Calculations on WC-type molybdenum phosphide (at 1.5 gigapascals) with SevenNet-0 (machine-learned potential) yield an average volume per atom of 14.5 Å^3/atom. In the lab, MoP (P-6m2) at ambient pressure shows a volume of 14.35 Å³/atom (diffraction).
Calculations on β-gallium oxide in C2/m, monoclinic (+4.5% (001) biaxial strain) with PBE0@PBE yield a calculated minimum direct energy gap of 3.922 eV. In the lab, unstrained Ga2O3 (β, monoclinic, C2/m) shows a smallest direct gap of 4.76 eV.
With DFT (PBE), we obtain for CuAl7 in C2/m (at 3 GPa) a DOS within ~0.2 eV of E_F of 0.367 states/eV per atom.
Calculations on Ba2ZrTiO6 in P4/mmm (-1.5% biaxial strain in the (001) plane) with PET-OMAD-S+D3(BJ) (machine-learned potential) yield an average volume per atom of 13.1 Å^3/atom.
Calculations on MoAl2 in P4/mmm (-0.75% biaxial strain in the (001) plane) with r2SCAN meta-GGA yield a lowest Γ-point phonon frequency excluding acoustic modes (imaginary reported as negative) of 161.7 cm-1.
Calculations on TaAlLi₄O₆ in Amm2, orthorhombic (-1.5% (100) biaxial strain) with DFT (PBEsol) yield a lattice parameter along the a axis of 3.998 Å, a length of lattice vector b of 10.17 Å, a cell parameter along the c axis of 6.084 Å, a calculated density of 4.451 g/cm³, an average nearest-neighbor distance ⟨d_NN⟩ of 1.864 Å and a shortest bond length from Li to its first coordination sphere of 1.891 Å.
With DFT (PBEsol), we obtain for PbAlCr₄C₂ in P6̄m2, hexagonal an average volume per atom of 12.1 Å^3/atom.
With DFT (PBE), we obtain for SeO2 in P43212 (remark: doubtful: the cell is unstable against strain in DFT) an elastic modulus C11 of -35.88 GPa, an elastic modulus C12 of 62.36 GPa, an elastic modulus C13 of 3.17 GPa, an elastic modulus C33 of 38.49 GPa and an elastic modulus C44 of 15.57 GPa.
With DFT (PBE), we obtain for simple cubic tin a bulk modulus K of 47 GPa. Experiment gives Sn (tetragonal, I41/amd) a bulk modulus of 57 GPa (isothermal).
With DFT (PBE), we obtain for In₂Sc₃N₅ in I4/mmm, tetragonal (+0.75% uniaxial deformation along [001]) a conduction-band effective mass of 0.31 m0.
Calculations on InAl3N4 in P3m1 (-1% biaxial strain in the (0001) plane) with DFT (PBEsol) yield an average volume per atom of 11.5 Å^3/atom.
Calculations on Re₂MoTi in Fm3̄m, cubic with DFT (PBE) yield a DOS within ~0.2 eV of E_F of 0.398 states/eV per atom and an average band velocity magnitude at E_F of 4.083 10⁵ m/s.
With DFT (PBEsol), we obtain for Si₂GeC in Cm, monoclinic (at 16 gigapascals) a lattice parameter along the a axis of 12.06 Å, a length of lattice vector b of 3.274 Å, a cell parameter along the c axis of 5.981 Å, a calculated density of 4.344 g/cm³, an average nearest-neighbor distance ⟨d_NN⟩ of 1.970 Å and a shortest bond length from Ge to its first coordination sphere of 2.235 Å.
With PET-MAD-S 1.6 (machine-learned potential), we obtain for Ge3C in P-3m1 a lowest Γ-point phonon frequency excluding acoustic modes (imaginary reported as negative) of -251.6 cm-1.
With DFT (PBE), we obtain for NbTa₂N₃ in P6̄, hexagonal (-1.5% (101̄0) biaxial strain) (remark: doubtful) a DOS within ~0.2 eV of E_F of 0.107 states/eV per atom.
With DFT (PBE), we obtain for GaInN₂ in Cm, monoclinic (+1% uniaxial deformation along [010]) a lattice parameter along the a axis of 12.56 Å, a length of lattice vector b of 3.420 Å, a cell parameter along the c axis of 8.028 Å, a calculated density of 6.360 g/cm³, an average nearest-neighbor distance ⟨d_NN⟩ of 2.021 Å and a shortest bond length from Ga to its first coordination sphere of 1.960 Å.
With DFT (PBEsol), we obtain for Ta₃SbO₁₀ in Pmm2, orthorhombic (-1.2% uniaxial deformation along [001]) a conduction-band effective mass of 0.61 m0.
Calculations on WRuO₅ in I4mm, tetragonal with DFT (PBE) yield a formation energy of -1.40 eV/atom.
Calculations on CdZnTe2 in P3m1 (+1.5% biaxial strain in the (0001) plane, other dimensions held) with PBE+D3(BJ) yield a harmonic mean of the directional hole effective masses of 0.188 m0, a strain energy of 4.172 meV atom⁻¹ and an average in-plane stress (σ_xx + σ_yy)/2 (tensile > 0) of 1.400 GPa.
With optB88-vdW, we obtain for HfSnO₄ in I4₁/a, tetragonal a harmonic mean of the directional hole effective masses of 2.261 m0.
With GLLB-SC, we obtain for Ga₃InN₄ in Cm, monoclinic (+1% (100) biaxial strain) a harmonic mean of the directional hole effective masses of 0.437 m0.
With r2SCAN meta-GGA, we obtain for Al₇NiPt₂Ru₄ in P4mm, tetragonal (-0.8% uniaxial deformation along [110]) an average volume per atom of 13.3 Å^3/atom.
Calculations on SnCdTi₄C₂ in P6̄m2, hexagonal (cell parameters taken from Zr₄CdSnC₂) with DFT (PBE) yield a DOS within ~0.2 eV of E_F of 0.701 states/eV per atom.
With r2SCAN meta-GGA, we obtain for HfTaPd2Si4 in Pm (+2% biaxial strain in the (100) plane) a lattice parameter along the a axis of 4.790 Å, a length of lattice vector b of 3.673 Å, a cell parameter along the c axis of 7.387 Å, a calculated density of 8.748 g/cm³, an average nearest-neighbor distance ⟨d_NN⟩ of 2.504 Å and a shortest bond length from Pd to its first coordination sphere of 2.464 Å.
Calculations on Be₃Na₂S₄ in P6̄m2, hexagonal with DFT (PBEsol) yield a conduction-band effective mass of 0.56 m0.
Calculations on Na2AlBC2 in P-6m2 with DFT (PBE) (remark: doubtful: it includes the strain energy of another functional's geometry) yield a formation energy of 0.35 eV/atom.
With EAM (force field), we obtain for Al₄CuPt in P4/mmm, tetragonal (remark: without LO-TO splitting) a highest optical phonon frequency at Γ of 331 cm-1.
With DFT (PBE), we obtain for CoCu3 in Fm-3m a formation energy of 0.21 eV/atom.
With PET-OMAD-S (machine-learned potential), we obtain for SnZnHgSe₂S₂ in C2, monoclinic an average volume per atom of 25.2 Å^3/atom.
With SevenNet-l3i5 (machine-learned potential), we obtain for WP in P-6m2 (-2% uniaxial strain along [11-20]) a strain energy of 2.717 meV atom⁻¹ and an applied uniaxial stress (σ > 0 for tension) of -2.986 GPa.
Calculations on SnZrTi₂O₈ in I4̄, tetragonal (-1.2% uniaxial deformation along [001]) with DFT (PBEsol) (remark: doubtful) yield a conduction-band effective mass of 1.17 m0.
Calculations on Sc2InAl2N5 in Immm (-3% uniaxial strain along [100]) with r2SCAN meta-GGA yield an average volume per atom of 10.4 Å^3/atom.